Computed values

BaCuSeF (space group P4/nmm); r²SCAN+D4; a-axis lattice constant 4.205 angstrom; lattice constant c 9.140 angstrom; vs experiment: a = 4.239, c = 9.122 Å
Bi4GeTe7 (space group P-3m1, No. 164); rev-vdW-DF2; calculated band gap E_g 0.41 eV; vs experiment: band gap 0.21 eV (electrical resistivity)